Calculations on PtS2 (platinum(IV) sulfide) (P6_3mc) with r²SCAN+D3(BJ) yield a density of 7.491 g/cm³, a mean distance to the nearest neighbour of 2.385 Å, a lattice constant a of 3.537 Å, a lattice constant c of 10.61 Å and a mean distance from Pt to its 6 nearest neighbours of 2.385 Å. As measured, PtS2 (P-3m1) has a density of 7.66 g/cm³ (298 K). With GGA-PBEsol, we obtain for Cr2PtAu5 (I4/mmm) (remark: without LO-TO splitting) a highest zone-center phonon frequency of 203 cm⁻¹. With GGA-PBEsol, we obtain for RbCl2 (C2/m) (in the unit cell of CsCl2) (remark: without LO-TO splitting) a highest zone-center phonon frequency of 368 cm⁻¹. Calculations on Sc3As2S (P-3m1) with HSE12 yield a bulk modulus of 97 GPa. With r²SCAN, we obtain for Cu2ZnSiSeSTe2 (Cm) (remark: without LO-TO splitting) a highest zone-center phonon frequency of 420 cm⁻¹. Calculations on SrCo2Sn2 (I4/mmm) with r²SCAN yield a formation energy of -0.10 eV per atom. Calculations on WZ indium(III) phosphide (shear strain of +4.5% between the [11-20] and [0001] directions) with GFN1-xTB (tight binding) yield an energy relative to the unstrained cell of 3.412 meV/atom and a shear stress of 0.910 GPa. Calculations on InAl3BAs5 (R3m) with GFN1-xTB (tight binding) yield a volume of 20.7 Å³ per atom. Calculations on Ba2Ca2P2O (I4/mmm) with GGA-PBEsol yield a calculated smallest direct gap of 0.376 eV. Calculations on Nb2CuC (R-3m) with r²SCAN yield a density of states within about 0.2 eV of the Fermi level of 0.594 states/eV per atom and a mean Fermi velocity of 3.940 10⁵ m/s. With HSE, we obtain for Zn3CdS4 (P63mc) a calculated band gap of 3.03 eV. As measured, Cd0.25Zn0.75S (alloy, P63mc) has a band gap of 3.2 eV (film, optical absorption). Calculations on Ta2NbSi2C5 (P3m1) with HSE yield a formation energy of -0.01 eV per atom.